Calculated properties

HgBa2CoO4 in P4/mmm by RPBE+U -> magnetization M 0.35 Bohr magnetons per atom
ScFeTe3 in Pm-3m by PET-OMat-S (machine-learned potential) -> lowest optical-branch frequency at the BZ center (negative for an imaginary mode) -166.7 cm-1
SnHfO4 in F-43m by PBEsol (remark: without LO-TO splitting) -> ω_max(Γ) 962 cm-1
ordered Hf0.5Ti0.5O2 in P-4m2 by PBE0 -> calculated band gap Eg 4.58 eV; vs experiment: Hf0.5Ti0.5O2 (orthorhombic, Pbcn): optical gap 3.42 eV (film, annealed, indirect allowed transition, XPS Hf:Ti 0.38:0.62, optical absorption)
triiron aluminide in Fm-3m by PBE -> density 6.770 g/cm³, mean nearest-neighbour distance 2.493 Å, unit cell dimension a 5.757 Å, Fe-site bond length averaged over the 8 nearest neighbours 2.493 Å; vs experiment: density 6.648 g/cm³ (X-ray), a = 5.793 Å (D03, XRD)
MoCTe in Cmc21 by r2SCAN -> density of states within about 0.2 eV of the Fermi energy 0.491 states/eV per atom
ordered AlP0.5As0.5 in Pm, +0.8% strain applied along the [010] axis by PBE -> strain energy Es 0.485 meV/atom, σ_uniaxial (tensile > 0) 0.900 GPa
TiMoVN3 in Imm2 by PET-OMat-S (machine-learned potential) -> lowest optical-branch frequency at the BZ center (negative for an imaginary mode) -196.4 cm-1
LuCo2SnGe in I4mm by PET-OMat-S (machine-learned potential) (remark: without LO-TO splitting) -> ω_max(Γ) 298 cm-1
ordered W0.875Mo0.125 in C2/m by r2SCAN -> enthalpy of formation 0.00 eV atom⁻¹
HfNb2Si3 in Cmmm by revPBE -> calculated band gap Eg 0.00 eV
RbCu3S2 in C2/m by PBEsol -> enthalpy of formation -0.50 eV atom⁻¹
Ga2Al3P3As2 in R3m, (0001) plane strained biaxially by +1.5% by GFN1-xTB (tight binding) -> strain energy Es 4.235 meV/atom, average of the two in-plane principal stresses (tension taken as positive) 2.000 GPa
selenium monobromide in Aea2, under 2 GPa pressure by GW (G₀W₀@PBE) -> calculated min. direct gap 1.874 eV
Sr2ScTaO6 in Amm2 by SevenNet-l3i5 (machine-learned potential) -> bulk modulus 131 GPa
CoNiO2 in P2/m, +2.4% biaxial (001) strain at constant perpendicular cell length by LDA -> magnetization M 0.00 Bohr magnetons per atom
nevskite (bismuth monoselenide) by MACE-MPA-0+D3(BJ) (machine-learned potential) -> V/N 29.3 Å3/atom; vs experiment: BiSe (Fm-3m): volume 26.87 Å³/atom (diffraction)
GeSi2O6 in C222, +0.8% biaxial strain in the (001) plane by HSE06@PBE -> calculated min. direct gap 6.652 eV
SnGe6SeTe6 in Cm by PBE -> directionally averaged hole effective mass (harmonic mean) 0.265 m₀
bismuth telluride in R-3m, (0001) plane strained biaxially by +1% by GFN1-xTB (tight binding) -> strain energy Es 0.825 meV/atom, average of the two in-plane principal stresses (tension taken as positive) 0.428 GPa
gallium phosphate in I-4 by PBEsol -> polycrystalline shear modulus in the Voigt-Reuss-Hill approximation 17.29 GPa, Hill Young's modulus EH 42.68 GPa, c11 52.14 GPa, c12 -3.59 GPa, c13 27.13 GPa
GdHgTl in P63/mmc by MACE-MPA-0 (machine-learned potential) -> bulk modulus 47 GPa
CaPbTi2S6 in P4/mmm by PBEsol -> V/N 20.6 Å3/atom
ScGaN2 in R-3m, on the lattice of ScInN2 by PBE -> lowest optical-branch frequency at the BZ center (negative for an imaginary mode) -95.89 cm-1, direction-averaged optical dielectric constant 10.33